DFT results

| Formula | Space group | Case | Functional | Remark | Theoretical band gap [eV] | measured |
|---|---|---|---|---|---|---|
| In | I4/mmm | - | RPBE | - | 0.00 | band gap 0 eV (a metal, no gap) |
| CuAgS | Cmcm, no. 63 | under 5 GPa | GGA-PBEsol | - | 0.53 | CuAgS (room-temperature orthorhombic (beta), Cmc21) at ambient pressure: band gap 0.9 eV (optical diffuse reflectance) |
| ordered WSe₀.₅Te₁.₅ | P3̄m1, no. 164 | ordering with P3̄m1 symmetry, 20% of pairs unlike | PBE+D3(BJ) | - | 0.52 | - |
| ordered In₀.₆Ga₀.₄As | R3m, no. 160 | - | HSE | - | 0.41 | - |
| ordered Si₀.₅Ge₀.₅O₂ | P2₁/c, no. 14 | - | HSEsol | - | 4.56 | - |
| ZrSi5N8 | Pm | - | HSE06@PBE | - | 4.01 | - |
| NbTaSe₅ | Cm, no. 8 | - | HSE06@PBE | - | 0.99 | - |
| AlScYN₃ | Imm2, no. 44 | +2.4% uniaxial deformation along [001] | r²SCAN | - | 0.85 | - |
| SnHf₂O₆ | I4/mmm, no. 139 | under 4 GPa | GGA-PBEsol | - | 1.60 | - |
| Pd₂BaSb₂ | P4/mmm, no. 123 | -1% isotropic strain within the (001) plane | GGA-PBEsol | - | 0.00 | - |
| WSSe | P3̄m1, no. 164 | -2% isotropic strain within the (0001) plane | HSE06@PBE | - | 0.76 | WSSe (P3m1): optical gap 1.9 eV (film, 1 layer, 0 K, photoluminescence) |
| MgCdZn2O4 | P4mm | - | PBE0@PBE | - | 2.48 | - |
| TiWP₂I₂ | P6̄m2, no. 187 | - | rev-vdW-DF2 | - | 0.00 | - |
| GeHf₂N₄ | P2₁/m, no. 11 | - | HSE | - | 2.52 | - |
| HfTiO4 | I-4m2 | +1% uniaxial strain along [001] | GGA-PBE | - | 2.27 | HfTiO4 (orthorhombic, Pbcn): optical gap 3.42 eV (film, as deposited, indirect allowed transition, XPS Hf:Ti 0.48:0.52, optical absorption) |
| MnNi | R3̄m, no. 166 | +1.5% isotropic strain within the (0001) plane | GGA-PBE | - | 0.00 | unstrained MnNi (L1_0, P4/mmm): band gap 0 eV (a metal, no gap) |
| SnPbHg₂S₄ | Cmmm, no. 65 | - | r2SCAN+SOC | - | 0.00 | - |
| InSc₂YN₄ | R3m, no. 160 | - | GGA-PBE | - | 0.78 | - |
| Al₂Ga₂InAs₅ | Imm2, no. 44 | - | HSE06@PBE | - | 1.13 | - |
| β-MoSi2 | P6222 | - | r²SCAN | - | 0.15 | - |
| ZnIn2Se4 | Fmm2 | - | GGA-PBEsol | - | 0.81 | ZnIn2Se4 (phase not stated): band gap 1.82 eV (one of three discrepant reported values) |
| ordered Ga₀.₂Al₀.₈Sb | Imm2, no. 44 | -0.75% isotropic strain within the (100) plane | GGA-PBEsol | - | 0.83 | Ga0.2Al0.8Sb (alloy, F-43m): band gap 1.49 eV (300 K, cast ingot, p-type 8.6e17 to 2.8e18 cm-3, optical) |
| WTaRh3Al7 | P312 | - | r²SCAN | - | 0.00 | - |
| ordered W₀.₂₅Mo₀.₇₅O₃ | Pm, no. 6 | -1% uniaxial deformation along [100] | rVV10 | - | 1.24 | - |
| CdB₂ZrO₆ | R3̄, no. 148 | - | HSE06@PBE | - | 5.44 | - |
| Au₂SrSe₄ | I4₁/a, no. 88 | - | HSE06@PBE | - | 0.95 | - |
| SnTiS₄ | P3m1, no. 156 | under 1.5 GPa | HSE | - | 0.98 | - |
| MnFePtNi5 | P4/mmm | -3% biaxial strain in the (100) plane | GGA-PBEsol | - | 0.00 | - |
| ZrCrN2 | P4/mmm | - | GGA-PBEsol | - | 0.00 | - |
| ZnCa₂N₂ | I4/mmm, no. 139 | -2.4% uniaxial deformation along [110] | HSE06@PBE | - | 1.79 | unstrained ZnCa2N2 (crystalline ZnCa2N2, I4/mmm): band gap 1.6 eV (powder) |
| ordered Sn₀.₃₇₅Si₀.₆₂₅ | Cmm2, no. 35 | +1% uniaxial deformation along [100] | HSE | - | 0.39 | - |
| Ti₂ZrPb₃O₉ | Cmm2, no. 35 | - | r2SCAN+rVV10 | doubtful: it relaxed to a cell whose proportions differ from the given one's by over 8% | 2.46 | - |